Calculated properties

In experiments on unstrained NbN (Fm-3m), the C44 is 117 GPa (295 K, neutron scattering), the Poisson's ratio is 0.26 (sound velocity) and the Debye temperature is 363 K (calorimetric, heat capacity). In experiments on unstrained NbN (hexagonal epsilon-NbN, P63/mmc), the longitudinal speed of sound is 8.77 km/s (ceramic, 300 K, ultrasonic interferometry) and the transverse speed of sound is 4.91 km/s (ceramic, 300 K, ultrasonic interferometry). We ran DFT (PBE) on delta-NbN (at the lattice parameters of ZrN) and found that its elastic constant C44 is 62.49 GPa, its VRH Poisson's ratio is 0.297, its polycrystalline longitudinal elastic wave velocity vl is 6.287 km s⁻¹, its isotropic aggregate VS is 3.376 km s⁻¹ and its Debye temperature (elastic) is 488.8 K.